First-principles data

Fe5CoNi4 in C2/m, +2.25% [010]/[001] shear strain
functional: DFT (PBE)
electronic density of states near the Fermi level (within about 0.2 eV): 0.788 states/eV per atom
DOS spin polarization near EF: -54.84 %
largest atomic spin magnetic moment: 2.636 μB
total energy per atom referenced to zero strain: 2.276 meV per atom
shear stress τ: 2.860 GPa

ordered Hf0.5Ti0.5C in P-6m2
functional: MACE-MPA-0 (machine-learned potential)
remark: doubtful: it relaxed to a cell whose proportions differ from the given one's by over 8%
bulk modulus: 230 GPa

ordered Sn0.2Si0.8 in R3m, +1.2% (0001) biaxial strain
functional: SevenNet-0 (machine-learned potential)
total energy per atom referenced to zero strain: 2.485 meV per atom
mean in-plane stress (negative in compression): 1.462 GPa

SrTiO3 in P63/mmc
functional: DFT (PBE)
volume: 12.6 Å³ per atom
experiment: SrTiO3 (Pm-3m): volume = 11.91 Å³/atom (diffraction)